Simulation summary

| formula | space group | case | theory | result | lab value |
|---|---|---|---|---|---|
| VFeAs2 | Pmc21, orthorhombic | spins up-down-up-down | TM | DOS within ~0.4 eV of EF 0.736 states/eV per atom; maximum spin magnetic moment on a single atom 1.263 μ_B; total energy with respect to the ferromagnetically initialised state 29.41 meV per Fe atom | - |
| Mg2CuAlS4 | I-42m, tetragonal | - | r2SCAN-L | CBM effective mass 0.26 m_e | - |
| Li2CdSiS2Se2 | Fmm2 | - | r2SCAN | lattice constant a 7.868 angstrom; length of lattice vector b 8.039 angstrom; crystal density 3.533 g/cm3; mean distance to the closest neighbouring atom 2.301 angstrom | - |
| SrNi2Ga2 | Fddd | - | r2SCAN | enthalpy of formation -0.42 eV/atom | - |
| C7BrF4N | Pna21, orthorhombic | at 2 GPa | HSE06+D3 | CBM effective mass 2.70 m_e | - |
| Co2AgCu | I-4m2, tetragonal | - | PBEsol | theoretical energy gap 0.00 eV | - |
| RaCrS2 | P4/nmm, tetragonal | - | LDA | DOS within ~0.2 eV of EF 0.215 states/eV per atom; spin polarisation of the electronic states near the Fermi level 23.70 %; G_VRH 32.18 GPa; Young's modulus E in the Hill approximation 82.06 GPa; elastic stiffness c11 122.0 GPa; elastic stiffness c12 58.09 GPa | - |
| Cs2InBiBr6 | Fm-3m | -1% biaxial strain in the (001) plane | GW (G0W0@r2SCAN) | theoretical energy gap 1.61 eV | - |
| NiAl (nickel monoaluminide) | P213, cubic | - | PET-OMAD-S (machine-learned potential) | K0 153 GPa | NiAl (Pm-3m): bulk modulus = 158 GPa |
| Mg3Zn3Se5Te | P3m1, trigonal | - | HSE06 | enthalpy of formation -1.08 eV/atom | - |
| TiRuSi | Pnma, orthorhombic | -1% uniaxial strain along [010] | HSE06 | theoretical energy gap 0.00 eV | - |
| MnTiSb2 | P-3m1 | - | HSE12 | aggregate shear-wave velocity VS 2.595 km/s; θD from elastic constants 303.7 K | - |
| NaClF | I4/mmm, tetragonal | - | HSE06 | theoretical Eg (direct) 3.705 eV | - |
| Rb2SrCdSb2 | P-4m2, tetragonal | - | r2SCAN | theoretical Eg (direct) 0.956 eV | - |
| Mn5Fe6Si | Immm, orthorhombic | - | r2SCAN | DOS within ~0.4 eV of EF 1.028 states/eV per atom; spin polarisation of the electronic states near the Fermi level 13.71 %; maximum spin magnetic moment on a single atom 2.398 μ_B | - |
| PbCdSSe | P2/m | - | TPSS | theoretical energy gap 0.00 eV | - |
| URhGa5 | P4/mmm, tetragonal | +2.4% uniaxial strain along [100] | r2SCAN | unit cell dimension c 6.665 angstrom; crystal density 9.139 g/cm3; mean distance to the closest neighbouring atom 2.653 angstrom; min. U–1NN distance 2.925 angstrom; longest U–X distance (X = first-shell neighbor) 3.332 angstrom; avg. transverse strain εT -0.453 % | unstrained URhGa5 (HoGa5Co type, P4/mmm): a = 4.299, c = 6.8 Å |
| SrBr2 (strontium bromide) | R-3m, rhombohedral | - | BEEF-vdW | G_VRH 5.43 GPa; Young's modulus E in the Hill approximation 14.10 GPa; elastic stiffness c11 29.74 GPa; elastic stiffness c12 9.16 GPa; elastic stiffness c13 6.72 GPa | - |
| CsRb3Gd4S8 | R-3m, rhombohedral | on the lattice of CsRb3Gd4Se8 | HSE06 | K0 25 GPa | - |
| Cd2Al2Te4Se | P-3m1, trigonal | - | PET-OMat-S+D3(BJ) (machine-learned potential) | enthalpy of formation -0.34 eV/atom | - |
| Sb3Ga3N5As | P3m1 | +1% biaxial strain in the (0001) plane | LDA | DOS within ~0.4 eV of EF 0.240 states/eV per atom | - |
| Al3PAs2 | I-4m2, tetragonal | on the lattice of Ga3PAs2 | MN15 | theoretical energy gap 3.24 eV | - |
| Sc4PAsBi2 | P2/m, monoclinic | -3% biaxial strain in the (010) plane | OFR2 | DOS within ~0.2 eV of EF 0.224 states/eV per atom; ΔE vs. the undeformed cell 20.69 meV per atom; ⟨σ∥⟩ (tension positive) -5.139 GPa | - |
| MAX-phase niobium gallium carbide | - | - | MGGAC | DOS within ~0.2 eV of EF 0.414 states/eV per atom | - |